Calculated properties

1. rock-salt rubidium fluoride (Fm-3m): PET-OMAD-S (machine-learned potential) Voigt–Reuss–Hill shear modulus 14.91 GPa, Hill-averaged Young's modulus 38.10 GPa, elastic constant C11 58.90 GPa, elastic constant C12 13.38 GPa, elastic constant C44 11.16 GPa, ν_H 0.278; vs observed: shear modulus = 12.84 GPa (rock salt, 295 K, Hill average of single-crystal constants, ultrasonic pulse), Young's modulus = 33.35 GPa (NaCl structure, polycrystal, 298 K, Voigt-Reuss-Hill average of single-crystal constants, from single-crystal elastic constants), C11 = 57 GPa (rock salt, single crystal), C12 = 13.95 GPa (300 K), C44 = 9.65 GPa, Poisson's ratio = 0.299 (rock salt, 295 K, Hill average of single-crystal constants, ultrasonic pulse)
2. GaAlN2 (I-42d): PET-OMAD-S (machine-learned potential) V/N 10.9 Å³/atom
3. C15 ScAl2: MACE-MPA-0 (machine-learned potential) V/N 18.3 Å³/atom
4. delafossite CuInO2 (R-3m): GGA-PBEsol (remark: without LO-TO splitting) top zone-centre optical mode 661 cm-1; vs observed: highest zone-centre phonon = 678 cm⁻¹ (3-layer polytype, powder, Raman)